Experimentally, CaO4Ti2 (Cmcm) has a = 3.136, b = 9.727, c = 9.976 Å (diffraction, on the paper's own axes). When CaO$_4$Ti$_2$ (Cmcm, #63) is calculated with r²SCAN, the unit-cell parameter a is 3.081 angstrom, the lattice parameter b is 9.725 angstrom, the cell length c is 10.05 angstrom, the calculated density is 4.406 g/cm3, the mean nearest-neighbour distance is 2.048 angstrom and the shortest Ti nearest-neighbour distance is 1.966 angstrom. We ran HSE06+D3 on carbon diselenide (P4$_2$/mnm, #136) (at 3 gigapascals) and found that its unit-cell parameter a is 5.095 angstrom, its cell length c is 5.723 angstrom, its calculated density is 3.798 g/cm3, its mean nearest-neighbour distance is 1.680 angstrom, its shortest Se nearest-neighbour distance is 1.680 angstrom and its largest Se–ligand distance in the first coordination shell is 1.680 angstrom. We ran r2SCAN+D3(BJ) on C$_{12}$H$_8$Br$_2$CuN$_4$ (P$\bar{1}$, #2) and found that its unit-cell parameter a is 7.018 angstrom, its lattice parameter b is 7.076 angstrom, its cell length c is 7.931 angstrom, its calculated density is 2.261 g/cm3 and its mean nearest-neighbour distance is 1.269 angstrom. When La$_2$MgO$_6$Si (R$\bar{3}$, #148) ((0001) biaxial strain, ε = -2.4%) is calculated with HSE06, the unit-cell parameter a is 5.260 angstrom, the cell length c is 13.28 angstrom, the calculated density is 6.674 g/cm3, the mean nearest-neighbour distance is 1.937 angstrom, the shortest La nearest-neighbour distance is 2.477 angstrom and the largest La–ligand distance in the first coordination shell is 2.787 angstrom. We ran PBEsol on Br$_{12}$CrCs$_4$Ge (R$\bar{3}$m, #166) (-3% [0001] uniaxial strain) and found that its unit-cell parameter a is 7.536 angstrom, its cell length c is 35.57 angstrom, its calculated density is 4.599 g/cm3, its mean nearest-neighbour distance is 2.737 angstrom, its shortest Cr nearest-neighbour distance is 2.453 angstrom and its largest Cr–ligand distance in the first coordination shell is 2.453 angstrom. We ran r²SCAN on Co$_2$Mg$_3$Y$_2$ (C2/m, #12) ((010) biaxial strain, ε = +4.5%) and found that its unit-cell parameter a is 10.54 angstrom, its lattice parameter b is 3.953 angstrom, its cell length c is 7.232 angstrom, its calculated density is 4.117 g/cm3, its mean nearest-neighbour distance is 2.622 angstrom and its shortest Y nearest-neighbour distance is 2.837 angstrom. In experiments on unstrained Ca2GeS4 (orthorhombic, Pnma), the density is 2.58 g/cm³. We ran HSE06 on Ca$_2$GeS$_4$ (P2$_1$/m, #11) (+2.4% [001] uniaxial strain) and found that its unit-cell parameter a is 6.528 angstrom, its lattice parameter b is 6.656 angstrom, its cell length c is 7.924 angstrom, its calculated density is 2.849 g/cm3, its mean nearest-neighbour distance is 2.384 angstrom and its shortest Ca nearest-neighbour distance is 2.826 angstrom. We ran HSE06+D3 on Te2PtS6 (C2/m) and found that its unit-cell parameter a is 11.96 angstrom, its lattice parameter b is 3.583 angstrom, its cell length c is 11.19 angstrom, its calculated density is 4.856 g/cm3, its mean nearest-neighbour distance is 2.428 angstrom and its angle β between the conventional lattice vectors a and c is 113.5 °. When Ti2VSi3 (Amm2) (+1% biaxial strain in the (010) plane) is calculated with r²SCAN, the unit-cell parameter a is 3.601 angstrom, the lattice parameter b is 3.711 angstrom, the cell length c is 12.61 angstrom, the calculated density is 4.552 g/cm3, the mean nearest-neighbour distance is 2.591 angstrom and the shortest V nearest-neighbour distance is 2.596 angstrom. We ran r²SCAN on GaIn$_4$Sb$_5$ (R$\bar{3}$m, #166) and found that its unit-cell parameter a is 4.271 angstrom, its cell length c is 51.81 angstrom, its calculated density is 6.925 g/cm3 and its mean nearest-neighbour distance is 2.987 angstrom. When CFe$_2$SnW (P4/mmm, #123) is calculated with PBEsol, the unit-cell parameter a is 3.928 angstrom, the cell length c is 4.102 angstrom, the calculated density is 11.18 g/cm3, the mean nearest-neighbour distance is 2.144 angstrom, the shortest C nearest-neighbour distance is 1.964 angstrom and the largest C–ligand distance in the first coordination shell is 2.051 angstrom. When GePdSe$_4$ (P2/m, #10) ((100) biaxial strain, ε = +2%) is calculated with r2SCAN+D3(BJ), the unit-cell parameter a is 6.113 angstrom, the lattice parameter b is 3.699 angstrom, the cell length c is 6.384 angstrom, the calculated density is 6.034 g/cm3, the mean nearest-neighbour distance is 2.525 angstrom and the shortest Ge nearest-neighbour distance is 2.534 angstrom. We ran r²SCAN on Hg$_2$P$_4$Sr$_3$ (C2/m, #12) ((010) biaxial strain, ε = +1%) and found that its unit-cell parameter a is 16.34 angstrom, its lattice parameter b is 4.365 angstrom, its cell length c is 6.885 angstrom, its calculated density is 5.762 g/cm3, its mean nearest-neighbour distance is 2.706 angstrom and its shortest P nearest-neighbour distance is 2.234 angstrom. We ran PBEsol on MnNi$_6$Rh (Fmmm, #69) and found that its unit-cell parameter a is 4.995 angstrom, its lattice parameter b is 7.081 angstrom, its cell length c is 10.04 angstrom, its calculated density is 9.537 g/cm3 and its mean nearest-neighbour distance is 2.455 angstrom. We ran PBEsol on MnCo (Pm-3m) and found that its unit-cell parameter a is 2.809 angstrom, its calculated density is 8.533 g/cm3, its mean nearest-neighbour distance is 2.433 angstrom and its minimum Co–neighbor distance d$_{min}$ is 2.433 angstrom. When InNa$_4$S$_8$ScY$_2$ (C2/m, #12) ((100) biaxial strain, ε = +2%) is calculated with r²SCAN, the unit-cell parameter a is 13.40 angstrom, the lattice parameter b is 7.933 angstrom, the cell length c is 8.136 angstrom, the calculated density is 3.204 g/cm3, the mean nearest-neighbour distance is 2.705 angstrom and the shortest Y nearest-neighbour distance is 2.721 angstrom.